Computed values

[r2SCAN+D3(BJ)] ordered In0.75Ga0.25Se0.5S0.5 (space group R3m, no. 160), biaxial ε_∥ = +1.6%, (0001) plane: out-of-plane strain normal to (0001) = -1.095 %
[GGA-PBE] VMoN2 (space group R-3m) (remark: doubtful; without LO-TO splitting): ω_max(Γ) = 587 cm^-1
[MACE-MPA-0 (machine-learned potential)] AgCuO4 (space group Imma): bulk modulus K = 34 GPa
[GGA-PBEsol] MnCo6Pt (space group P4/mmm, no. 123), biaxial ε_∥ = -0.75%, (100) plane: magnetization M = 1.08 μ_B/atom
[PW91] Sr2AlNbO6 (space group P4/mmm), -2% biaxial strain in the (100) plane (remark: doubtful): hole effective mass (harmonic mean over directions) = 1.241 m₀
[GW (G0W0@LDA)] tetragonal PTO (space group P4mm, no. 99), biaxial ε_∥ = -0.5%, (001) plane: calculated band-gap energy = 3.50 eV
[GGA-PBE] gallium tantalate (space group Cmc21, no. 36), biaxial ε_∥ = -1%, (010) plane: effective mass of electrons = 0.68 m₀
[r²SCAN] MgCdZn4O6 (space group Cm, no. 8), +3.6% [001]/[010] shear strain: strain-induced change in total energy = 1.785 meV per atom, τ = 1.277 GPa
[PBE+D3(BJ)] ordered In0.5Ga0.5Se (space group R3m, no. 160) (remark: without LO-TO splitting): ω_max(Γ) = 263 cm^-1
[GGA-PBE] B2 ZrRu (space group Pm-3m), +1.2% biaxial strain in the (001) plane (remark: without LO-TO splitting): ω_max(Γ) = 178 cm^-1
[GGA-PBE] TiMo3Ge8 (space group Pm, no. 6), -2% uniaxial strain parallel to [100]: electronic density of states near the Fermi level (within about 0.4 eV) = 0.367 states/eV per atom
[r²SCAN] In2Ge2O7 (space group Fd-3m): lattice constant a = 9.738 Å, density = 7.004 g/cm^3, mean nearest-neighbour distance = 1.945 Å, minimum first-shell distance around In = 2.108 Å, maximum first-shell bond length around indium = 2.108 Å
[GGA-PBEsol] InGa3Al2N6 (space group Pm, no. 6), +2% uniaxial strain parallel to [010]: effective mass of electrons = 0.18 m₀
[GGA-PBEsol] Ba8As4OH2 (space group I4/mmm, no. 139): hole effective mass (harmonic mean over directions) = 0.311 m₀, shear modulus (VRH average) = 20.13 GPa, Hill-averaged Young's modulus = 51.64 GPa, single-crystal elastic constant C11 = 75.07 GPa, single-crystal elastic constant C12 = 23.36 GPa
[GGA-PBE] rock-salt tantalum carbide: volume = 11.2 Å3/atom; vs measured: volume = 11.04 Å³/atom (diffraction)
[GGA-PBEsol] ordered Ta0.5Nb0.5Co2 (space group R-3m, no. 166), -3% uniaxial strain parallel to [1-100] (remark: doubtful): magnetization M = 0.05 μ_B/atom
[PET-OMat-S (machine-learned potential)] Mg4Sb2Se (space group P4/mmm): enthalpy of formation = -0.32 eV/atom
[GGA-PBEsol] ordered Ba0.5Sr0.5TiO3 (space group P4mm, no. 99): enthalpy of formation = -3.25 eV/atom
[GGA-PBEsol] Al2TaSbO8 (space group Cm, no. 8): lowest optical-branch frequency at the BZ center (negative for an imaginary mode) = 101.6 cm^-1
[GGA-PBEsol] WMo5C6 (space group Amm2, no. 38), -0.5% uniaxial strain parallel to [001]: electronic density of states near the Fermi level (within about 0.4 eV) = 0.212 states/eV per atom, strain-induced change in total energy = 0.454 meV per atom, tension-positive uniaxial stress = -2.884 GPa
[MACE-MPA-0 (machine-learned potential)] ordered Hf1.5Ti0.5N (space group Amm2, no. 38): enthalpy of formation = -1.29 eV/atom
[PET-MAD-S 1.6 (machine-learned potential)] wurtzite mercury sulfide, -3.6% uniaxial strain parallel to [11-20] (remark: without LO-TO splitting): ω_max(Γ) = 288 cm^-1; vs measured: unstrained HgS (P3121): highest zone-centre phonon = 342 cm⁻¹ (Raman and infrared spectroscopy)
[GGA-PBE] Sr2BiAsO6 (space group I4/m, no. 87), biaxial ε_∥ = -3%, (001) plane: effective mass of electrons = 0.50 m₀
[DFT-LDA] ordered WS0.5Se1.5, two-dimensional structure: calculated minimum vertical band gap = 1.675 eV
[GGA-PBE] NaLaAg2Zn2 (space group Cm), +0.8% uniaxial strain along [010]: volume = 22.6 Å3/atom
[DFT-LDA] ordered CdSe0.5Te0.5 (space group R3m, no. 160) (remark: doubtful: the gap is so narrow that the bands may be crossed or inverted): calculated band-gap energy = 0.03 eV
[LAK] ordered Ga0.5Al0.5As (space group P3m1, no. 156), biaxial ε_∥ = +1.2%, (0001) plane: effective mass of electrons = 0.12 m₀
[r²SCAN] VNb2CN2 (space group P3m1, no. 156), same cell size and shape as TiNb2CN2: mean nearest-neighbour distance = 2.160 Å, V-site bond length averaged over the 6 nearest neighbours = 2.145 Å
[DFT-LDA] KH3F4 (space group R-3c, no. 167), +3% uniaxial strain parallel to [1-100] (remark: doubtful: it relaxed to a cell whose proportions differ from the given one's by over 8%): volume = 10.2 Å3/atom; vs measured: unstrained KH3F4 (R-3c): volume = 11.86 Å³/atom (diffraction)
[GGA-PBEsol] Mg4CuGaO6 (space group P2/m), at 8 GPa: effective mass of electrons = 0.53 m₀
[PBEsol+SOC] ordered Cd0.5Hg0.5Se0.5Te0.5 (space group Pmm2, no. 25), (001) in-plane biaxial strain of -3%, no out-of-plane cell relaxation (remark: doubtful: so small a gap may close between the k-points): calculated band-gap energy = 0.03 eV
[rSCAN] CdZnI4, sheet: conduction band minimum below the vacuum level = 3.98 eV